Simulation summary

Task: estimate the PBE result for wurtzite InN [P6_3mc, No. 186] (+3% [0001] uniaxial strain, lateral dimensions fixed).
Answer: E(ε) − E(0) 8.833 meV/atom and applied uniaxial stress (σ > 0 for tension) 6.042 GPa

Task: estimate the PBE result for vacancy-ordered double perovskite Rb2TeCl6.
Answer: cell length a 10.54 angstrom, density ρ 2.897 g/cc, mean NN distance 2.823 angstrom, shortest Te nearest-neighbour distance 2.565 angstrom and longest Te–neighbour distance in the first coordination sphere 2.565 angstrom
In experiments on Rb2TeCl6 (Fm-3m), a = 10.25 Å (K2PtCl6 type (J1_1)) and the density is 3.146 g/cm³.

Task: estimate the PBE result for Zr2BaPbO6 [P4/mmm, No. 123].
Answer: theoretical direct band gap 3.467 eV

Q: What does r2SCAN0 give for Na2SiO3 [Cmc21]?
A: The theoretical VBM–CBM gap is 6.86 eV.

Q: What does PBE give for AlB5P6 [Amm2, No. 38] (remark: doubtful: it includes the strain energy of another functional's geometry)?
A: The E_f is 0.13 eV/atom.

Task: estimate the rVV10 result for hexagonal Ge2Sb2Te5 [P-3m1] (-1.6% biaxial strain in the (0001) plane).
Answer: cell length a 4.279 angstrom, lattice parameter c 17.66 angstrom, density ρ 6.088 g/cc, mean NN distance 3.024 angstrom, shortest Te nearest-neighbour distance 3.013 angstrom and longest Te–neighbour distance in the first coordination sphere 3.239 angstrom
In the lab, unstrained Ge2Sb2Te5 (trigonal, P-3m1) shows a = 4.226, c = 17.281 Å (single crystal) and a density of 6.35 g/cm³ (single crystal, X-ray density).

Q: What does r2SCAN give for Pt2NBr [P-4m2, No. 115]?
A: The cell length a is 3.165 angstrom, the lattice parameter c is 6.685 angstrom, the density ρ is 12.01 g/cc and the mean NN distance is 2.178 angstrom.

Task: estimate the rev-vdW-DF2 result for GeO [Cmc2_1, No. 36] (at p = 2 GPa).
Answer: cell length a 4.451 angstrom, lattice parameter b 4.692 angstrom, lattice parameter c 10.82 angstrom, density ρ 5.209 g/cc, mean NN distance 1.956 angstrom and shortest O nearest-neighbour distance 1.956 angstrom

Task: estimate the PBEsol result for ordered Mo0.5W0.5O3 [P4mm, No. 99] ((110) plane strained biaxially by +1.2%) (remark: doubtful: the cells may differ in a second way, such as a distortion that only some of them made, so their differences needn't come from the stated change).
Answer: theoretical VBM–CBM gap 0.35 eV

Task: estimate the MACE-MPA-0 (machine-learned potential) result for Mg6CuS7 [R-3m].
Answer: cell volume per atom 17.5 Å³/atom

Task: estimate the LAK result for CoCdO3 [P4/mmm, No. 123] (starting from the P4/mbm structure) (remark: doubtful: it includes the strain energy of another functional's geometry).
Answer: total energy with respect to the P4/mmm structure 0.44 meV/atom

Task: estimate the LDA result for BaSrTi2O6 [P4/mmm] (remark: doubtful).
Answer: harmonic mean of the directional hole effective masses 1.100 m0

Task: estimate the r2SCAN+D3(BJ)+SOC result for Nb2ZrSnS8 [P3m1, No. 156] ((0001) plane strained biaxially by -0.8%).
Answer: theoretical VBM–CBM gap 0.00 eV

Task: estimate the MACE-MPA-0 (machine-learned potential) result for CaLi4Se2I2 [P4/mmm, No. 123].
Answer: bulk modulus B0 20 GPa

Task: estimate the r2SCAN+D3(BJ) result for Al3InB4N8 [Pmm2, No. 25] (remark: doubtful: it includes the strain energy of another functional's geometry).
Answer: E_f -0.52 eV/atom

Task: estimate the PBEsol result for Ga2Y [P6/mmm, No. 191].
Answer: cell length a 4.160 angstrom, lattice parameter c 4.042 angstrom, density ρ 6.261 g/cc and mean NN distance 2.647 angstrom
Measurements on Ga2Y (P6/mmm) find a = 4.197, c = 4.094 Å (polycrystal, powder X-ray diffraction).

Task: estimate the CHGNet 0.3.0 (machine-learned potential) result for Ti2ZrHfO8 [C222, No. 21].
Answer: cell volume per atom 13.1 Å³/atom

Task: estimate the r2SCAN+rVV10 result for Al2TaTi [P4/mmm, No. 123].
Answer: N(E) within ~0.2 eV of EF 0.565 states/eV per atom

Q: What does PBEsol give for wurtzite BeSe [P6_3mc, No. 186]?
A: The wavenumber of the lowest-lying optical phonon at the Brillouin zone centre (negative if imaginary) is 94.86 cm^-1, the direction-averaged optical dielectric constant is 6.122, the long-wavelength index of refraction (isotropic average) is 2.474 and the extraordinary minus ordinary refractive index is 0.032.
As measured, BeSe (F-43m) has an electronic permittivity of 6.1.

Q: What does PBE+D3(BJ) give for ZnHg2PbTe4 [Aem2, No. 39]?
A: The theoretical VBM–CBM gap is 0.50 eV.

Task: estimate the LDA result for InVS2Se2 [Cm] (+2.25% uniaxial strain along [001], other dimensions held).
Answer: net spin moment 0.32 μB/atom

Task: estimate the HSE06 result for diamond-cubic Ge [Fd-3m].
Answer: theoretical direct band gap 0.290 eV

Task: estimate the PBE result for NdS [Fm-3m, No. 225].
Answer: net spin moment 1.82 μB/atom

Q: What does PBE give for HgCdSTe [P3m1, No. 156]?
A: The elastic modulus C44 is 10.78 GPa, the Hill-averaged Poisson ratio is 0.360, the longitudinal acoustic velocity (polycrystalline average) is 3.014 km/s, the S-wave velocity of the polycrystalline material is 1.411 km/s and the Debye characteristic temperature from elastic data is 149.2 K.